Computed values

Al₆IrSi₂ [P-62m], (10-10) surface plane, 17.3 Å thick by mBEEF (remark: doubtful: it includes the strain energy of another functional's geometry) → surface energy 0.8 J/m²
CuBa₂O₃ [Immm], (100) surface plane, 7.5 Å thick by r²SCAN+rVV10 → density of states within about 0.2 eV of the Fermi level 0.240 states/eV per atom
BiCuBa [I4₁md] by PBEsol → volume 30 Å³ per atom; vs experimental value: BiCuBa (P63/mmc): volume = 30.43 Å³/atom (diffraction)
NbHfVC₃ [P3m1], neutral vanadium vacancy, 24-atom supercell by optPBE-vdW (remark: doubtful: the average over energy may be far from the value at the Fermi level itself, and can even change the other way) → density of states within about 0.4 eV of the Fermi level 0.334 states/eV per atom
VMoS₃Te [P3m1], iron dopant on a molybdenum site (3-fold site), substituted fraction x = 1/6 by HSE06 (remark: doubtful) → net spin moment of the cell 8.002 μB, largest spin moment on one atom 3.276 μB
ZnZrSc₄ [P4/mmm], silver dopant on a zinc site, substituted fraction x = 1/4 by PBEsol → substitution energy 0.3 eV
Eu₂CN₂Cl₂ [C2/m], (010) surface plane, 10.3 Å thick by PBEsol → magnetic moment 2.0 μB per atom
MnFrO₆At [P312], neutral interstitial francium, 27-atom supercell by PBE0 (remark: not the ground state) → theoretical gap between filled and empty levels 0.038 eV, net spin moment of the cell 8 μB, largest spin moment on one atom 2.658 μB
ordered AlAs₀.₈₇₅Sb₀.₁₂₅ [Cm], neutral oxygen interstitial, 48-atom simulation cell, with respect to the elemental phases by MACE-MPA-0 (machine-learned potential) → formation energy -2.0 eV
InMgSiN₃ [Cc] by rSCAN → theoretical widest gap near the Fermi level 2.514 eV, theoretical gap between filled and empty levels 2.514 eV
InSn3Bi [P21/m], (010) surface, 8.0 Å film by PBEsol+D3(BJ) (remark: doubtful: the cells may differ in a second way, such as a distortion that only some of them made, so their differences needn't come from the stated change) → density of states within about 0.2 eV of the Fermi level 0.390 states/eV per atom
Mo₃Ta₄ [I4/mmm], hafnium dopant on a tantalum site (14-fold site), substituted fraction x = 1/20 by PET-OMAD-S (machine-learned potential) → substitution energy 0.5 eV
ordered Cd₀.₈Hg₀.₂S₀.₆Se₀.₄ [Imm2], (100) surface plane, 8.4 Å thick by PET-MAD-S 1.6 (machine-learned potential) → surface energy 0.4 J/m²
AgLa₅S₈ [I-4], neutral silver antisite on the lanthanum site (site 2 of 2), 28-atom simulation cell, with respect to the elemental phases by r²SCAN → formation energy 7.1 eV
CdCaBaSb₂ [Cmc2₁] by LDA → theoretical smallest direct gap 0.494 eV
TaMo₂VS₈ [Pmm2], neutral sulfur vacancy (next to 2 Mo and 1 V), 24-atom supercell by BEEF-vdW → density of states within about 0.4 eV of the Fermi level 0.479 states/eV per atom